{"compound": "AgCuIn6 intermetallic", "space_group": "C2/m", "system": "(110) slab, 7.8 Å film", "method": "DFT-PBE", "work function Φ [eV]": 3.93}
{"compound": "GeSc2SeTe3", "space_group": "Imm2", "method": "DFT-HSE06", "calculated lowest direct bandgap [eV]": 0.906}
{"compound": "W4Te3S5", "system": "isolated sheet", "method": "DFT-PBE", "remark": "doubtful: it includes the strain energy of another functional's geometry", "E_mix (reference: WTe2 and WS2 sheets of the same type) [meV/atom]": -30.69}
{"compound": "SnTiPbSrO6", "space_group": "R3m", "method": "DFT-PBE", "average electronic part of the relative permittivity": 5.962}
{"compound": "TaMo2 intermetallic", "space_group": "Fmmm", "system": "(110) slab, 6.6 Å film", "method": "DFT-PBE", "DOS within ~0.2 eV of EF [states/eV per atom]": 1.127}
{"compound": "GeSiO4", "space_group": "C2", "method": "DFT-PBE", "ρ_calc [g/cm^3]": 2.659, "average nearest-neighbor distance [Å]": 1.684, "a-axis lattice constant [Å]": 12.67, "b-axis lattice constant [Å]": 5.097, "c [Å]": 8.736, "β (conventional cell) [°]": 133.1}
{"compound": "MgZnO2", "space_group": "Cm", "experimental value": "MgZnO2 (alloy, P63mc): band gap = 4.5 eV (film)", "method": "r²SCAN+D3(BJ)-ATM", "calculated widest gap in the density of states around EF [eV]": 2.587, "calculated E_gap (HOMO-LUMO) [eV]": 2.587}
{"compound": "ditantalum silicide (Ta2Si)", "space_group": "I4/mcm", "method": "DFT-r2SCAN", "DOS within ~0.4 eV of EF [states/eV per atom]": 0.538}